HSE06 gives Sc2AgSn [Fm-3m] a volume of 21.2 Å3/atom.
r2SCAN+D3(BJ) predicts that Hg2Cd2Se2TeS [P1] has a volume of 29.2 Å3/atom.
r2SCAN predicts that Tl2Ga2AlSb5 [R3m, #160] has a volume of 32.2 Å3/atom.
Experiment gives Mg3BN3 (P63/mmc) a volume of 12.46 Å³/atom (diffraction). r2SCAN predicts that magnesium boronitride [P63/m, #176] has a volume of 10.1 Å3/atom.
r2SCAN+D3(BJ) predicts that ZrSn2S2Se4 [P3m1] has a volume of 25.0 Å3/atom.
LDA predicts that ordered Ge0.25Si0.75 [P-3m1, #164] has a volume of 20.3 Å3/atom.
SevenNet-0 (machine-learned potential) predicts that Pb2Cd2SeTe3 [Pm] has a volume of 35.5 Å3/atom.
PBEsol predicts that LiGe2H3O5 [P1, #1] has a volume of 12.6 Å3/atom.